Computed values

Cr2AgTe4 (space group Fd-3m) (-1% biaxial strain in the (001) plane) was studied in GGA-PBEsol, where its volumetric mass density equals 6.737 g/cc, its average nearest-neighbor distance equals 2.676 Å, its shortest Te–X distance (X in the first shell) equals 2.675 Å, its maximum distance from Te to its first-shell neighbors equals 2.688 Å and its lattice strain perpendicular to the (001) planes equals 1.312 %.
titanium tungsten nitride (TiWN2) (space group P-6, no. 174) was studied in r2SCAN meta-GGA, where its volumetric mass density equals 10.23 g/cc, its average nearest-neighbor distance equals 2.022 Å, its unit-cell edge length a equals 5.095 Å, its length of lattice vector c equals 5.626 Å and its mean first-shell distance at the Ti site equals 2.094 Å.
Within r2SCAN meta-GGA, Lu2Si2O7 (space group Fd-3m) (-0.5% uniaxial strain along [110]) is found to have a volumetric mass density of 7.976 g/cc, an average nearest-neighbor distance of 1.879 Å, a shortest Si–X distance (X in the first shell) of 1.806 Å, a maximum distance from Si to its first-shell neighbors of 1.817 Å and an average transverse strain of 0.134 %. Experimentally, unstrained Lu2Si2O7 (thortveitite type, monoclinic, C2/m) has a density of 6.23 g/cm³.
intermetallic TaNbBi2 (space group Imm2, no. 44) was studied in GGA-PBEsol, where its volumetric mass density equals 12.84 g/cc, its average nearest-neighbor distance equals 2.851 Å, its unit-cell edge length a equals 3.775 Å, its b-axis length equals 3.833 Å, its length of lattice vector c equals 12.37 Å and its avg. NN distance at the Bi site (6 neighbors) equals 2.856 Å.
Within GGA-PBE, In4Ga4N3As5 (space group P3m1, no. 156) is found to have a volumetric mass density of 5.529 g/cc, an average nearest-neighbor distance of 2.311 Å, a unit-cell edge length a of 4.006 Å, a length of lattice vector c of 24.95 Å and an avg. NN distance at the N site (4 neighbors) of 2.243 Å.
Within GGA-PBEsol, intermetallic PtCoAl2 (space group P4/mmm, no. 123) is found to have a volumetric mass density of 9.960 g/cc, an average nearest-neighbor distance of 2.522 Å, a unit-cell edge length a of 2.968 Å, a length of lattice vector c of 5.829 Å and an avg. NN distance at the Pt site (8 neighbors) of 2.628 Å.
Within GGA-PBEsol, scandium ruthenium carbide (Sc3RuC4) (space group Immm, no. 71) is found to have a volumetric mass density of 5.252 g/cc, an average nearest-neighbor distance of 1.872 Å, a unit-cell edge length a of 3.278 Å, a b-axis length of 4.466 Å, a length of lattice vector c of 12.26 Å and an avg. NN distance at the Ru site (4 neighbors) of 2.187 Å. In the lab, it shows a = 3.311, b = 4.489, c = 12.385 Å (293 K, diffraction, on the paper's own axes).
praseodymium oxide (Pr2O3) (space group P-3m1, no. 164) was studied in GGA-PBEsol, where its volumetric mass density equals 7.553 g/cc, its average nearest-neighbor distance equals 2.342 Å, its unit-cell edge length a equals 3.780 Å, its length of lattice vector c equals 5.858 Å and its avg. NN distance at the Pr site (7 neighbors) equals 2.430 Å. As measured, it has a density of 7.07 g/cm³ (hexagonal) and a = 3.85, c = 6 Å (A-type (hexagonal La2O3 type)).
Within GGA-PBEsol, CuCr2O3 (space group C2/m) is found to have a volumetric mass density of 5.984 g/cc, an average nearest-neighbor distance of 2.007 Å, a unit-cell edge length a of 5.438 Å, a b-axis length of 8.799 Å, a length of lattice vector c of 5.385 Å and an angle between the a and c axes of the conventional cell of 111.8 deg.
Within GGA-PBE, TaTe4 (space group P4/mcc) is found to have a volumetric mass density of 7.525 g/cc, an average nearest-neighbor distance of 2.899 Å, a unit-cell edge length a of 6.636 Å, a length of lattice vector c of 6.929 Å and an avg. NN distance at the Ta site (8 neighbors) of 2.899 Å. Experimentally, it has a = 6.515, c = 6.811 Å (X-ray diffraction).
Within GGA-PBE, lead tin titanium oxide (Pb2SnTiO6) (space group Fm-3m, no. 225) is found to have a volumetric mass density of 8.478 g/cc, an average nearest-neighbor distance of 2.162 Å, a unit-cell edge length a of 8.095 Å and a shortest Pb nearest-neighbor distance of 2.862 Å.
Pb4ZnS2Te3 (space group Cm) was studied in GGA-PBE, where its volumetric mass density equals 6.796 g/cc, its average nearest-neighbor distance equals 2.864 Å, its unit-cell edge length a equals 7.508 Å, its b-axis length equals 4.421 Å, its length of lattice vector c equals 19.80 Å and its angle between the a and c axes of the conventional cell equals 94.23 deg.
Sn6Pb2SSe5Te2 (space group Pm, no. 6) was studied in r2SCAN meta-GGA, where its volumetric mass density equals 6.334 g/cc, its average nearest-neighbor distance equals 2.759 Å, its unit-cell edge length a equals 9.325 Å, its b-axis length equals 4.248 Å, its length of lattice vector c equals 12.83 Å and its angle between the a and c axes of the conventional cell equals 111.1 deg.
Within GGA-PBEsol, TaP2VO10 (space group Amm2, no. 38) is found to have a volumetric mass density of 4.126 g/cc, an average nearest-neighbor distance of 1.649 Å, a unit-cell edge length a of 6.537 Å, a b-axis length of 6.735 Å, a length of lattice vector c of 8.296 Å and an avg. NN distance at the P site (5 neighbors) of 1.705 Å.
scandium indium aluminum nitride (ScInAl2N4) (space group I-42m, no. 121) was studied in GGA-PBE, where its volumetric mass density equals 4.370 g/cc and its average nearest-neighbor distance equals 1.985 Å.
Within GGA-PBE, C (space group Fd-3m, no. 227) (+4.5% [001] uniaxial strain) is found to have a volumetric mass density of 3.371 g/cc, an average nearest-neighbor distance of 1.567 Å, a shortest C–X distance (X in the first shell) of 1.567 Å, a maximum distance from C to its first-shell neighbors of 1.567 Å and an average transverse strain of -0.367 %. In experiments on unstrained C (diamond, Fd-3m), the density is 3.52 g/cm³ (CVD).
lead zirconium titanium oxide (Pb2ZrTiO6) (space group P4/mmm, no. 123) (initial space group Cmmm) was studied in r2SCAN meta-GGA, where its volumetric mass density equals 8.109 g/cc, its average nearest-neighbor distance equals 2.159 Å, its unit-cell edge length a equals 5.710 Å, its length of lattice vector c equals 4.079 Å and its shortest Pb nearest-neighbor distance equals 2.855 Å.
RbNaSeO4 (space group P-3m1, no. 164) was studied in GGA-PBEsol, where its volumetric mass density equals 3.672 g/cc, its average nearest-neighbor distance equals 1.934 Å, its unit-cell edge length a equals 5.879 Å, its length of lattice vector c equals 7.596 Å and its mean first-shell distance at the Rb site equals 2.597 Å.
Within GGA-PBE, intermetallic MoCu2Al (space group P4/mmm, no. 123) is found to have a volumetric mass density of 7.718 g/cc, an average nearest-neighbor distance of 2.579 Å, a unit-cell edge length a of 2.787 Å, a length of lattice vector c of 6.928 Å and an avg. NN distance at the Mo site (14 neighbors) of 2.844 Å.
yttrium indium nitride (Y3InN4) (space group Pm-3m, no. 221) was studied in DFT-LDA, where its volumetric mass density equals 6.653 g/cc, its average nearest-neighbor distance equals 2.390 Å, its unit-cell edge length a equals 4.780 Å and its avg. NN distance at the Y site (6 neighbors) equals 2.390 Å.
Within GGA-PBE, GaNbC2 (space group P63mc) is found to have a volumetric mass density of 5.583 g/cc, an average nearest-neighbor distance of 2.028 Å, a unit-cell edge length a of 3.434 Å, a length of lattice vector c of 10.87 Å and an avg. NN distance at the Nb site (4 neighbors) of 2.060 Å.
InB3N4 (space group C2/m, no. 12) was studied in rev-vdW-DF2, where its volumetric mass density equals 3.974 g/cc, its average nearest-neighbor distance equals 1.531 Å, its unit-cell edge length a equals 13.44 Å, its b-axis length equals 2.630 Å, its length of lattice vector c equals 9.930 Å and its angle between the a and c axes of the conventional cell equals 104.5 deg.
barium tantalum zirconium oxide (Ba3TaZr2O9) (space group P4/mmm, no. 123) was studied in GGA-PBE, where its volumetric mass density equals 6.864 g/cc, its average nearest-neighbor distance equals 2.257 Å, its unit-cell edge length a equals 4.197 Å, its length of lattice vector c equals 12.63 Å and its avg. NN distance at the Zr site (6 neighbors) equals 2.114 Å.
Within GGA-PBEsol, zinc blende GaAs is found to have a volumetric mass density of 5.294 g/cc, an average nearest-neighbor distance of 2.451 Å, a unit-cell edge length a of 5.662 Å and an avg. NN distance at the As site (4 neighbors) of 2.451 Å. When it is measured, the density is 5.32 g/cm³ (zincblende, 300 K) and a = 5.654 Å (zinc blende, 300 K).